First-principles data

tetragonal KPt₄Si₄ (space group I422) by DFT-r2SCAN => volume per atom 18 Å^3/atom
LaCuIn (space group P-62m), (11-21) surface by DFT-r2SCAN => surface energy γ 1.0 J/m²
double perovskite Sr₂LaBiO₆ by DFT-r2SCAN => electronic dielectric constant 4.25, lowest optical phonon frequency at Γ 70 cm^-1, maximum zone-center phonon frequency with LO-TO splitting 623 cm^-1
tetragonal Zn₂GaPN₄ (space group I4̄) by DFT-HSE06 => N_v*K* (electrons, HSE06) 1, HSE06 electron effective mass along the lightest direction 0.31 m0, largest principal electron effective mass (HSE06) 0.35 m0, HSE06 minimum direct CB1–CB2 splitting near the CBM 0.75 eV, assured Fermi surface complexity factor for electrons from HSE06 1, assured DOS mass m_d* for electrons from HSE06 0.32 m0
orthorhombic Sc₂Ni₃Ge₄(101) slab (space group Cmce) by DFT-r2SCAN => r2SCAN-calculated energy of nondissociative adsorption of CH₄ -0.24 eV
CoNi3Ge8 (space group Pm-3m) by RPBE (remark: on (111)) => electrochemical double layer capacitance per unit area at the RPBE level 14.7 μF/cm², potential of zero charge (RPBE) -0.36 V
cubic HfRh₃B (space group Pm3̄m) by DFT-PBEsol => calculated electronic band gap 0.0 eV
orthorhombic La₃Bi₂Te(105) slab (space group Immm) by DFT-r2SCAN => vacuum work function 3.1 eV
monoclinic Na₄CoO₃ (space group Cc) by r2SCAN+rVV10 => formation energy per atom -1.4 eV per atom
monoclinic HfTi₆Mn₂ (space group C2/m) by DFT-r2SCAN => net spin moment 0.0 Bohr magnetons per atom
tetragonal Mg₂Ag₃ (space group I4/mmm) by r2SCAN+rVV10 => rigidity modulus 22 GPa, elastic modulus (E) 60 GPa
Sr2CuTeO6 (space group I4/m), (112) surface by band alignment (HSE06, as a correction to r2SCAN+rVV10) (remark: a learned potential puts a cut that couldn't be used 0.10 J/m² lower) => lower of the HSE06 electron and hole injection barriers from InP -0.27 eV, HSE06 valence band offset (hole barrier) from InP at the most stable surface 1.97 eV, HSE06 CBO vs. InP at the lowest-energy facet -0.27 eV
hexagonal Cr₃AlC₂ (space group P6̄m2) by DFT-r2SCAN => bulk elastic modulus 150 GPa
spiroffite-type Co₂Te₃O₈ by DFT-r2SCAN => formation energy per atom -1.1 eV per atom [lab value: formation enthalpy = -1514 kJ/mol (powder, 298.15 K, acid-solution calorimetry in 5 N HCl)]
RbPbBr3 (space group Cmcm) by r2SCAN+rVV10 => bulk elastic modulus 21 GPa
monoclinic Gd₂GeB₂O₈ (space group P2₁/c) by DFT-r2SCAN => calculated electronic band gap 3.9 eV
orthorhombic GdV₂O₄(201̄) slab (space group Fddd) by r2SCAN+U+rVV10 (remark: may be polar) => surface energy γ 1.8 J/m²
tetragonal ScPd₆Sn (space group P4/mmm) by DFT-r2SCAN => bulk elastic modulus 164 GPa
rhombohedral ZnAlPS (space group R3m), point defect Ag_Al by r2SCAN, against HSE06's band edges => deepest defect level measured from the nearest band edge 1.11 eV
trigonal Ti₃NiZn₂(112̄1) slab (space group P3̄m1) by r2SCAN+rVV10 => surface energy γ 2.2 J/m²
monoclinic Cu₁₂RuO₄(PO₄)₃ (space group Cm) by DFT-r2SCAN => formation energy per atom -1.1 eV per atom
monoclinic BaGa₂As₂ (space group P2₁/c) by DFT-HSE06 => calculated smallest valence-to-conduction band separation at the same k-point 1.86 eV, calculated SOC-corrected band gap 1.73 eV
beta-NiZn (space group Pm-3m) by DFT-r2SCAN => rms Fermi velocity 7.16 10⁵ m/s, a-axis plasma energy ħω_p 6.49 eV, ω_p,b 6.49 eV, c-axis plasma frequency 6.49 eV
Ti2AlB6 (space group P6/mmm), (0001) surface by DFT-r2SCAN => surface energy γ 1.6 J/m²